When rhombohedral Li2TaNbO6 (space group No. 146) is calculated with GW (G₀W₀@PBE), the calculated minimum direct energy gap is 5.082 eV. We ran PBE+D3(BJ) on orthorhombic MgInAlO4 (space group No. 74) and found that its calculated minimum direct energy gap is 2.668 eV. We ran PBE on trigonal InScN2 (space group No. 156) and found that its calculated minimum direct energy gap is 1.494 eV. When Na2TaNbO6 (space group P4/mmm) (-3% biaxial strain in the (001) plane) is calculated with optB88-vdW, the calculated minimum direct energy gap is 2.175 eV. When hexagonal Zn4InScO7 (space group No. 194) is calculated with HSE06, the calculated minimum direct energy gap is 2.850 eV. We ran PBE0@PBE on rhombohedral MgZnSnSiO6 (space group No. 146) (fixed MgZnGeSiO6 cell) and found that its calculated minimum direct energy gap is 5.713 eV. We ran PW91 on trigonal Cu2InAlO4 (space group No. 164) ((10-10) plane strained biaxially by +2%) and found that its calculated minimum direct energy gap is 1.189 eV. When K2SeBr6 (space group Fm-3m) is calculated with PBEsol, the calculated minimum direct energy gap is 1.911 eV. We ran PBEsol+D3(BJ) on monoclinic Na3Li3Cl4I2 (space group No. 10) ((100) plane strained biaxially by -1.5%) and found that its calculated minimum direct energy gap is 3.002 eV. We ran HSE06@PBE on WMoTe4 (space group P-3m1) (-1.5% biaxial strain in the (0001) plane) and found that its calculated minimum direct energy gap is 1.597 eV. When trigonal GaAlSb2 (space group No. 156) is calculated with r²SCAN+D4, the calculated minimum direct energy gap is 0.538 eV. We ran LDA on hexagonal AlB5N6 (space group No. 189) (uniaxially strained by -1.5% along [1-100]) and found that its calculated minimum direct energy gap is 3.733 eV. When orthorhombic GaB2As3 (space group No. 44) ((001) plane strained biaxially by +0.5%) is calculated with HSE06@PBE, the calculated minimum direct energy gap is 1.527 eV. We ran HSE06@PBE on tetragonal Al5P4As (space group No. 82) (uniaxially strained by -2.4% along [001]) and found that its calculated minimum direct energy gap is 2.824 eV. When hexagonal BiTeF (space group No. 186) is calculated with HSE06, the calculated minimum direct energy gap is 1.764 eV. We ran HSE06@PBE on trigonal W2Mo2S3Se5 (space group No. 156) and found that its calculated minimum direct energy gap is 1.764 eV. We ran HSE06+D3(BJ) on rhombohedral BiAlO3 and found that its calculated minimum direct energy gap is 4.283 eV. When monoclinic HfZrGe2O8 (space group No. 12) (uniaxially strained by +1.5% along [010]) is calculated with HSE06@PBE, the calculated minimum direct energy gap is 3.069 eV. We ran HSE06@PBE on Sn4AsF4Cl (space group Cm) (+1% biaxial strain in the (010) plane) and found that its calculated minimum direct energy gap is 1.089 eV. We ran HSE06@PBE on trigonal Sn3N4 (space group No. 159) and found that its calculated minimum direct energy gap is 1.457 eV. In experiments on Sn3N4 (γ, spinel, Fd-3m), the band gap is 1.55 eV. When monoclinic SnSi2O6 (space group No. 5) ((001) plane strained biaxially by -0.75%) is calculated with PBE, the calculated minimum direct energy gap is 3.568 eV. When CuTaS3 (space group Pnma) (-2% biaxial strain in the (001) plane) is calculated with PBEsol (remark: doubtful: the gap is so narrow that the bands may be crossed or inverted), the calculated minimum direct energy gap is 0.141 eV. As measured, CuTaS3 (Pnma) has an optical gap of 1.0 eV (roughly, at an unstated temperature, by diffuse reflectance, on a powder). We ran PBEsol on orthorhombic Sc2PbSnO6 (space group No. 25) and found that its calculated minimum direct energy gap is 1.262 eV. We ran HSE06@PBE on spinel Na2WO4 ((001) plane strained biaxially by +2.4%) and found that its calculated minimum direct energy gap is 6.340 eV. We ran SCAN on trigonal Zn2STe (space group No. 156) and found that its calculated minimum direct energy gap is 0.650 eV. When Se (space group P3121) is calculated with HSE06, the calculated minimum direct energy gap is 1.048 eV. As measured, Se (P3121) has a smallest direct gap of 1.95 eV (at an unstated temperature). When monoclinic B4N3P (space group No. 8) (+1.5% (001) biaxial strain, out-of-plane dimension fixed) is calculated with PBEsol, the calculated minimum direct energy gap is 1.951 eV. When rhombohedral MgZnSn2O6 (space group No. 146) is calculated with PBEsol, the calculated minimum direct energy gap is 2.034 eV. We ran HSE06 on trigonal PbSi5C6 (space group No. 156) and found that its calculated minimum direct energy gap is 1.704 eV. When 39R-SiC (space group R3m) (+3% biaxial strain in the (0001) plane) is calculated with PBEsol, the calculated minimum direct energy gap is 2.773 eV. As measured, unstrained SiC (3C, F-43m) has a smallest direct gap of 6.0 eV (298 K). When rhombohedral PbTiO3 (space group No. 160) (uniaxially strained by -2% along [0001]) is calculated with GW (G₀W₀@PBE), the calculated minimum direct energy gap is 3.575 eV. We ran HSE06@PBE on orthorhombic KRbFBr (space group No. 47) (under 3 GPa pressure) and found that its calculated minimum direct energy gap is 6.060 eV.